BiO$_2$S$_2$Sb (Cmcm, No. 63) was studied in DFT (PBEsol) (remark: doubtful: the cell and its end members may not have kept one structure), where its energy of mixing from BiSO and SbSO in the I4/mmm structure equals -10.85 meV/atom.

Within DFT (PBEsol), rhombohedral aluminum carbide (R$\bar{3}$m, No. 166) (+2.4% uniaxial strain along [11-20]) (remark: without LO-TO splitting) is found to have a top optical phonon of 858 cm⁻¹. When Al4C3 (R-3m) is measured, the highest zone-centre phonon is 864 cm⁻¹ (the highest of six Raman-active modes, at room temperature, by Raman spectroscopy, on a powder).